Computed values

r²SCAN run on TaWN₂ in #31 finished: formation energy = -0.49 eV/atom
SG4 run on NbPdGa in #187 finished: density of states within about 0.2 eV of the Fermi level = 0.702 states/eV per atom, mean Fermi velocity = 2.660 10⁵ m/s
vdW-DF-C09 run on Li3Ta2BiO9 in P-3m1 finished: calculated band gap = 1.75 eV
r²SCAN run on SrAgO₂ in #123 finished: resistivity at 300 K = 14.7 μΩ cm
r²SCAN run on Zr₄Fe₂Ni₂Bi₃Sb in #5 (remark: without LO-TO splitting) finished: highest zone-center phonon = 255 cm-1
MS1 run on ordered ScOBr₀.₅I₀.₅ in #99 finished: calculated smallest direct gap = 3.279 eV
r²SCAN+rVV10 run on CoC₂N₂S₂ in #12, 1.5 GPa finished: largest spin moment on one atom = 2.462 μB [lab value: CoC2N2S2 (C2/m) at ambient pressure: ordered moment = 3.018 μB (for Co, 1.5 K, powder neutron diffraction)]
r²SCAN run on RhCoAl₂ in #225 finished: lattice constant a = 5.817 Å, density = 7.282 g/cm³, mean distance to the nearest neighbour = 2.519 Å
SevenNet-l3i5 (machine-learned potential) run on Ni₂AlSi in #225 finished: shear modulus (Hill average) = 19.23 GPa, Young's modulus (Hill average) = 55.93 GPa, elastic constant C11 = 208.7 GPa, elastic constant C12 = 201.2 GPa, elastic constant C44 = 47.68 GPa, Poisson's ratio (Hill average) = 0.454
SevenNet-0 (machine-learned potential) run on Eu₃Bi₂ in #164 finished: shear modulus (Hill average) = 7.21 GPa, Young's modulus (Hill average) = 19.99 GPa, elastic constant C11 = 40.14 GPa, elastic constant C12 = 25.58 GPa, elastic constant C13 = 23.65 GPa, elastic constant C33 = 39.14 GPa
GGA-PBEsol run on Hf₂N₂Se in #194 finished: calculated band gap = 0.53 eV
GGA-PBEsol run on SrCuSeF in P4/nmm, -1% uniaxial strain along [110] finished: energy relative to the unstrained cell = 0.375 meV/atom, uniaxial stress, positive in tension = -0.689 GPa
GGA-PBEsol run on ordered Sn₀.₅Ge₀.₅ in #156, +1.5% isotropic strain within the (112̄0) plane (remark: without LO-TO splitting) finished: highest zone-center phonon = 239 cm-1
r²SCAN run on Pt₂IrSi₃ in #123 finished: formation energy = -0.16 eV/atom
MS0 run on α-GeTe in R3m finished: volume = 26.2 Å³/atom [lab value: GeTe (Fm-3m): volume = 27.16 Å³/atom (diffraction)]
GGA-PBEsol run on LaPdTe in #187 finished: elastic constant C13 = 53.71 GPa, elastic constant C33 = 103.3 GPa, elastic constant C44 = 47.71 GPa, Drude plasma energy (mean over directions) = 3.434 eV, Drude plasma energy (in the basal plane) = 2.905 eV, Drude plasma energy (along c) = 4.302 eV
PBEsol+D3(BJ)+SOC run on FrCdCl3 in Pm-3m (remark: doubtful) finished: hole mass (harmonic mean over directions) = 0.549 m_e
GGA-PBEsol run on ordered In₀.₄Al₀.₆P₀.₈As₀.₂ in #44 finished: static dielectric constant = 12.1
GGA-PBEsol run on Ta3Ru in Fm-3m finished: density of states within about 0.2 eV of the Fermi level = 0.578 states/eV per atom, mean Fermi velocity = 5.268 10⁵ m/s, Drude plasma energy (mean over directions) = 5.871 eV, resistivity times mean free path, ρλ (mean over directions) = 9.889 10⁻¹⁶ Ω m², energy relative to the P4/mmm structure = 50.63 meV/atom
r²SCAN run on In₃NPSb in #8 finished: volume = 24.8 Å³/atom
r²SCAN run on Cd6MgS7 in R3m finished: hole mass (harmonic mean over directions) = 0.461 m_e, shear modulus (Hill average) = 17.52 GPa, Young's modulus (Hill average) = 47.93 GPa, elastic constant C11 = 89.65 GPa, elastic constant C12 = 48.24 GPa
PET-OMat-S (machine-learned potential) run on ordered ScSe₀.₅Te₀.₅ in #160 finished: lowest optical phonon at the zone centre (negative if imaginary) = 115.1 cm⁻¹
GGA-PBEsol run on omega-niobium, +1.5% uniaxial deformation along [11̄00] finished: volume = 17.9 Å³/atom [lab value: unstrained Nb (Im-3m): volume = 17.98 Å³/atom (diffraction)]
GGA-PBEsol run on K₂LiScI₂Br₄ in #87 finished: volume = 30.8 Å³/atom